Calculated properties

Within DFT (r2SCAN), NpAgKS3 (space group Cmcm) is found to have a maximum local magnetic moment of 3.00 Bohr magnetons, a saturation magnetisation μ_0M_s of 0.23 T and a lowest energy among non-FM spin configurations, referenced to FM of 0.0 meV per magnetic atom. Within r2SCAN+U, Pd3NiCaO8 (space group R-3m) is found to have a ΔE_f of -1.2 eV atom⁻¹. Within DFT (r2SCAN), CuLi3Te2 (space group I-42d) is found to have a D_calc of 4.38 g/cm³ and a cohesive energy (E_coh) of 3.06 eV atom⁻¹. Rb2SrSbI (space group P4/nmm) was studied in hybrid DFT (HSE06), where its theoretical electronic band gap equals 2.0 eV. Within hybrid DFT (HSE06), NaSrP (space group P-62m) is found to have a total magnetic moment per atom of 0.0 μ_B/atom. Within HSEsol, Cu2TlBr3 (space group Cmcm) is found to have a ΔE_f of -0.6 eV atom⁻¹. Within r2SCAN+D3, (Se2S6)(I2) (space group C2/c) is found to have an average volume per atom of 32 A^3/atom. Within DFT (r2SCAN), Rh3Sc5S12 (space group R-3) is found to have an average volume per atom of 20 A^3/atom. AlGaO3 (space group R-3) was studied in AFQMC on cohesion (against r2SCAN), where its auxiliary-field quantum Monte Carlo correction to the cohesive energy equals 0.01 eV atom⁻¹. Sc4Ni5Ga3 (space group Pm) was studied in DFT (PBE), where its B_0 equals 114 GPa. Within r2SCAN, from the elastic constants, Ti5Mo2C3N4 (space group R3m) is found to have a longitudinal elastic wave velocity of the polycrystalline aggregate of 9.70 km s⁻¹, a polycrystalline transverse sound velocity of 5.82 km s⁻¹ and a Debye temperature (T_D) derived from the elastic tensor of 894 K. Within DFT (r2SCAN), ZrAg7F15 (space group Cm) (remark: the magnetic order is undecided) is found to have a total magnetic moment per atom of 0.0 μ_B/atom. Within DFT (r2SCAN), HfCdRbF7 (space group Cmcm) is found to have a total magnetic moment per atom of 0.0 μ_B/atom. Within DFT (r2SCAN), ZnBaAsF (space group P4/nmm) (gap: G0W0, wavelength: 808, thickness: 500) is found to have a theoretical Kane energy parameter of the lowest vertical band-to-band transition of 0.00 eV. Within DFT (PBE), ScY2B5 (space group Cmcm) is found to have a total magnetic moment per atom of 0.0 μ_B/atom. Within r2SCAN+rVV10, K2CuCl4·2H2O (space group P42/mnm) (remark: the magnetic order is undecided) is found to have a total magnetic moment per atom of 0.1 μ_B/atom. Au2KRbTe2 (space group Pmma) was studied in HSE06 with spin-orbit coupling, where its theoretical electronic band gap equals 1.3 eV. Within DFT (r2SCAN), RhPdPtSi (space group C2/m) (no spin) is found to have an average volume per atom of 14 A^3/atom. Sn4AuRb5 (space group P-1) was studied in DFT (r2SCAN), where its D_calc equals 4.05 g/cm³, its ΔE vs. competing phases equals 29 meV atom⁻¹ and its cohesive energy (E_coh) equals 2.36 eV atom⁻¹. Hg5Na13 (space group P-3m1) was studied in DFT (PBE), where its total magnetic moment per atom equals 0.0 μ_B/atom. Within DFT (PBE), lutetium carbodiimide (space group P6/mmm) is found to have a total magnetic moment per atom of 0.0 μ_B/atom. wurtzite iron mononitride was studied in DFT (PBE), where its total magnetic moment per atom equals 0.0 μ_B/atom. AuIr2Hf2 (space group P4/mbm) was studied in DFT (PBE), where its ΔE_f equals -0.7 eV atom⁻¹. Within r2SCAN+U, WMnICl4 (space group C2) is found to have a total magnetic moment per atom of 0.0 μ_B/atom. thallium tetrafluoroberyllate (space group P-3m1) was studied in DFT (r2SCAN), where its D_calc equals 6.84 g/cm³, its ΔE vs. competing phases equals 17 meV atom⁻¹ and its cohesive energy (E_coh) equals 4.26 eV atom⁻¹. Within r2SCAN+U, CrNa3O4 (space group I-42m) is found to have an average volume per atom of 15 A^3/atom. Within hybrid DFT (HSE06), gallium oxide hydroxide (space group Cm) is found to have a theoretical electronic band gap of 5.3 eV. Experimentally, GaO(OH) (α, Pnma) has an optical gap of 5.27 eV (direct allowed transition, sol-gel dip-coated film on quartz, UV-VIS absorption). Within hybrid DFT (HSE06), AuCsBr2Cl (space group I4/mmm) is found to have a theoretical electronic band gap of 0.8 eV. Within r2SCAN+U, OsCrSr2O6 (space group P4/mcc) is found to have a total magnetic moment per atom of 0.0 μ_B/atom. Measurements on OsCrSr2O6 (R-3) find a saturation moment per atom of 0.022 μB (polycrystal, 4.5 K, vibrating-sample magnetometry up to 35 T). Within hybrid DFT (HSE06), BiCaO2I (space group Amm2) is found to have a theoretical smallest valence-to-conduction band separation at the same k-point of 3.16 eV. Within DFT (r2SCAN), ReSnCl6 (space group R3) is found to have an average volume per atom of 29 A^3/atom. Li5Tl3Br12 (space group P1) was studied in r2SCAN+rVV10, where its average volume per atom equals 27 A^3/atom.